Computed values

InAl4P2As3 (space group Cm), (010) surface, 4.0 Å film
functional: DFT (PBEsol)
calculated minimum vertical band gap: 2.058 eV

cadmium iodide CdI<sub>2</sub> (space group P-3m1, no. 164)
functional: rVV10
V/N: 36.6 Å3/atom
experiment: CdI2 (P3m1): volume = 35.45 Å³/atom (diffraction)